Simulation summary

Experimentally, Bi4Te3 (R-3m) has a highest zone-centre phonon of 132.2 cm⁻¹ (film, 50 nm, Raman). Calculations on pilsenite (Bi4Te3) (space group R-3m) (at p = 1.5 GPa) with r2SCAN+D3(BJ) (remark: without LO-TO splitting) yield a maximum zone-center phonon frequency (no LO-TO splitting) of 142 cm⁻¹.
With HSE06, we obtain for Ag2 Hf1 In1 (space group F-43m) a mean density of states in a window of roughly ±0.2 eV centred on EF of 0.404 states/eV per atom and an average band velocity magnitude at EF of 5.991 10⁵ m/s.